Simulation summary

At the HSE06+D3 level, AlPGeS (space group P3m1, No. 156) (remark: without LO-TO splitting) shows a highest zone-center phonon of 459 cm-1.

According to Stillinger-Weber (force field), Cd3SSe2 (space group I-4m2, No. 119) (remark: without LO-TO splitting) has a highest zone-center phonon of 367 cm-1.

According to SevenNet-0 (machine-learned potential), the Ta-Cu compound TaCu2 (space group I4/mmm, No. 139) (remark: doubtful: it relaxed to a cell whose proportions differ from the given one's by over 8%; without LO-TO splitting) has a highest zone-center phonon of 187 cm-1.

At the PET-OMat-S (machine-learned potential) level, cubic HfO2 (space group Fm-3m) (remark: without LO-TO splitting) shows a highest zone-center phonon of 569 cm-1. Experimentally, HfO2 (P21/c) has a highest zone-centre phonon of 773 cm⁻¹ (Raman scattering).

At the r2SCAN meta-GGA level, Ga2Al2BP5 (space group R3m, No. 160) (remark: without LO-TO splitting) shows a highest zone-center phonon of 725 cm-1.

According to PET-MAD-S 1.6 (machine-learned potential), the Mg-Zr compound MgZr3 (space group I4/mmm, No. 139) (+0.75% biaxial strain in the (001) plane) (remark: without LO-TO splitting) has a highest zone-center phonon of 242 cm-1.

According to DFT (PBEsol), CuGePS (space group R3m) (remark: without LO-TO splitting) has a highest zone-center phonon of 399 cm-1.

At the CHGNet 0.3.0 (machine-learned potential) level, T′-La2CuO4 (space group I4/mmm) (-2.25% biaxial strain in the (100) plane) (remark: without LO-TO splitting) shows a highest zone-center phonon of 429 cm-1. Measurements on unstrained La2CuO4 (Cmce) find a highest zone-centre phonon of 684 cm⁻¹ (10 K, infrared reflectance with Kramers-Kronig analysis).

According to PET-OMAD-S (machine-learned potential), In4BSb5 (space group Imm2, No. 44) (remark: without LO-TO splitting) has a highest zone-center phonon of 518 cm-1.

According to DFT (PBEsol), ordered Si0.25Ge0.75O2 (space group P2/m, No. 10) (remark: without LO-TO splitting) has a highest zone-center phonon of 861 cm-1.

According to DFT (PBEsol), SrCdIn2Ge (space group I4mm) (remark: without LO-TO splitting) has a highest zone-center phonon of 203 cm-1.

At the r2SCAN meta-GGA level, the calcium bismuth indium sulfide Ca2BiInS5 (space group Cmc21, No. 36) (remark: without LO-TO splitting) shows a highest zone-center phonon of 378 cm-1.

At the r2SCAN meta-GGA level, LuSH (space group P63/mmc, No. 194) (remark: without LO-TO splitting) shows a highest zone-center phonon of 1262 cm-1.

At the r2SCAN meta-GGA level, Pb2HfGeN4 (space group Cm, No. 8) (remark: without LO-TO splitting) shows a highest zone-center phonon of 808 cm-1.

At the PET-MAD-S 1.6 (machine-learned potential) level, TaNb3Ni2 (space group Amm2) (-2.4% biaxial strain in the (100) plane, other dimensions held) (remark: without LO-TO splitting) shows a highest zone-center phonon of 279 cm-1.

At the SevenNet-0 (machine-learned potential) level, MgY2SiO6 (space group I4/m, No. 87) (remark: without LO-TO splitting) shows a highest zone-center phonon of 796 cm-1.

At the r2SCAN meta-GGA level, ordered Mg0.2Cd0.4Hg0.4Se (space group I-4m2, No. 119) (-3.6% uniaxial strain along [110], other dimensions held) (remark: without LO-TO splitting) shows a highest zone-center phonon of 309 cm-1.

According to HSE06 hybrid DFT, aluminum monoselenide (AlSe) (space group Fm-3m, No. 225) (remark: without LO-TO splitting) has a highest zone-center phonon of 122 cm-1.

At the r2SCAN meta-GGA level, the gallium lutetium aluminum sulfide Ga2LuAlS6 (space group R3, No. 146) (remark: without LO-TO splitting) shows a highest zone-center phonon of 366 cm-1.

At the HSE06 hybrid DFT level, the Ca-Rh-Ni-Pb compound CaRhNiPb2 (space group I-4m2, No. 119) (remark: without LO-TO splitting) shows a highest zone-center phonon of 194 cm-1.

At the PET-OMat-S (machine-learned potential) level, the Mn-Fe-Al compound MnFe2Al (space group Fm-3m, No. 225) (remark: not the ground state; without LO-TO splitting) shows a highest zone-center phonon of 369 cm-1.

At the r2SCAN meta-GGA level, MgAc2O4 (space group I4/mmm) (remark: without LO-TO splitting) shows a highest zone-center phonon of 656 cm-1.

According to DFT (PBEsol), Al3PAsSb (space group Cm, No. 8) (at 0.5 GPa) (remark: without LO-TO splitting) has a highest zone-center phonon of 417 cm-1.

According to r2SCAN meta-GGA, ordered PbS0.2Se0.8 (space group R3m, No. 160) (on the lattice of Hg5SSe4) (remark: without LO-TO splitting) has a highest zone-center phonon of 244 cm-1.